| formula | space group | theory | formation energy [eV/atom] | experiment |
|---|---|---|---|---|
| triclinic Na4TaO4Cl | P-1 | PBE | -2.15 | - |
| rhombohedral LiTcO3 | R3c | PBEsol | -1.71 | - |
| monoclinic UO2(OH)2·2H2O | P21/c | r²SCAN+rVV10 | -1.70 | - |
| monoclinic RbLi2YF6 | P2/c | r²SCAN | -3.59 | - |
| hexagonal GdV2B6 | P6/mmm | PBE | -0.67 | - |
| NaReO4 | Pnma | HSE06 | -1.81 | NaReO4 (I41/a): formation enthalpy = -249.4 kcal/mol, or -1.803 eV/atom (298 K) |
| beta-Y2Si2O7 | C2/m | HSE06 | -3.38 | - |
| monoclinic NaPO3 | C2 | HSE06 | -2.28 | NaPO3 (phase not stated): formation enthalpy = -288.6 kcal/mol (298 K) |
| Co2TiSb | Fm-3m | r²SCAN | -0.27 | - |
| FeAlF6 | Fm-3m | r²SCAN | -3.21 | - |
| Sr2Mn9Sn8 | Cm | r²SCAN | -0.16 | - |
| rhombohedral Zn2W3O8 | R3m | r²SCAN | -1.87 | - |
| NH4SF3 | P1 | r²SCAN+D4 | -1.02 | - |
| Ba5Gd2Te4Se4 | Cmmm | r²SCAN+rVV10 | -2.06 | - |
| orthorhombic FePd3B | Pnma | r²SCAN | -0.09 | - |
| monoclinic SrMnTc2O6 | Pc | r²SCAN+U | -2.13 | - |
| orthorhombic MgTa2S4 | Pmma | r²SCAN | -1.38 | - |
| orthorhombic CsEuBr2Cl | Pnma | r²SCAN+rVV10 | -2.37 | - |
| EuNi2Pt3 | P6/mmm | r²SCAN | -0.56 | - |
| tetragonal Cs2KCrCl5 | I4/mcm | PBE | -1.61 | - |
| cubic CaCr2O4 | Fd-3m | PBE | -2.25 | CaCr2O4 (Pnma): formation enthalpy = -1830 kJ/mol (298 K, thermochemical tables) |
| tetragonal Lu2BiO4I | P4mm | optB86b-vdW | -2.64 | - |
| trigonal Tl2HfI6 | P-3 | r²SCAN+rVV10 | -0.90 | - |
| hexagonal NaBaAs | P63/mmc | PBE | -0.83 | - |
| triclinic CuFe2O4 | P1 | r²SCAN | -1.34 | CuFe2O4 (phase not stated): formation enthalpy = -1.4332 eV/atom (298 K) |
| monoclinic Li4SbS2I3 | P21 | r²SCAN+D4 | -1.11 | - |
| hexagonal BaAgP | P63/mmc | r²SCAN+rVV10 | -0.89 | - |
| monoclinic LiCoO2 | C2/m | r²SCAN | -1.63 | LiCoO2 (R-3m): formation enthalpy = -679.6 kJ/mol (powder, 300 K) |
| tetragonal LiCrAs | P4/nmm | r²SCAN | -0.45 | - |
| monoclinic CoFeF6 | P2/c | r²SCAN+U | -2.38 | - |
| cubic LiBe2 | Fd-3m | r²SCAN | 0.12 | - |
| rhombohedral Na2Pd2Sn | R-3m | r²SCAN | -0.35 | - |